Formula, Space group, Case, Method, Remark, Result, measured
gamma-CuBr, F4̄3m, "ε_biax = +2% in the (111) plane, all other strains zero", GFN1-xTB (tight binding), -, E(ε) − E(0) 6.651 meV/atom; direction-averaged in-plane stress σip (positive for tension) 2.086 GPa, -
Al2PAs, Cm, -, PET-OMat-S (machine-learned potential), -, E_f -0.55 eV/atom, -
CaZn₃O₄ (calcium zinc oxide), Amm2, -, DFT (PBEsol), doubtful: it relaxed to a cell whose proportions differ from the given one's by over 8%, E_f -1.78 eV/atom, -
Li2AgBi, Fm-3m, -, DFT-LDA, -, E_f -0.38 eV/atom, -
Au-Cu-Pt-Sn compound AuCuPtSn, F4̄3m, -, SevenNet-l3i5 (machine-learned potential), without LO-TO splitting, highest phonon wavenumber at q = 0 (without LO–TO splitting) 137 cm^-1, -
SnGe₂SiO₈, P1̄, under biaxial strain of +1% in the (001) plane, DFT (PBEsol), -, a 4.519 Å; cell parameter along the b axis 5.355 Å; c lattice constant 5.286 Å; crystallographic density Dx 5.944 g cm⁻³; nearest-neighbor distance averaged over all atoms 1.852 Å; min. O–1NN distance 1.794 Å, -
Mg2Cd3Zn3O8, P3m1, -, DFT-LDA, doubtful: the gap is so narrow that the bands may be inverted, CBM effective mass 0.11 mₑ, -
Li₃SbO₄, I4/mmm, -, HSEsol, -, theoretical VBM–CBM gap 3.50 eV, -
KO₃Cl, R3m, lattice parameters set to KO₃Br values, GW (G0W0 from PBE), -, theoretical VBM–CBM gap 8.38 eV, unstrained KO3Cl (P21/m): band gap = 8.0 eV (reflection and photoemission yield spectra)
RbFePBr, Cc, -, DFT (PBE), doubtful, E_f -0.47 eV/atom, -
GeBiSb₃Te₇, P3m1, under biaxial strain of -3% in the (112̄0) plane, rev-vdW-DF2, -, E(ε) − E(0) 15.49 meV/atom; direction-averaged in-plane stress σip (positive for tension) -2.801 GPa, -
CuZnS₂ (copper zinc sulfide), P3m1, -, DFT (PBEsol), -, density of states N(E) averaged over approximately EF ± 0.2 eV 0.457 states/eV per atom; Fermi velocity averaged over the Fermi surface 4.032 10⁵ m/s; VRH shear modulus G 27.25 GPa; Hill-averaged Young's modulus 73.90 GPa; C11 121.0 GPa; C12 68.10 GPa, -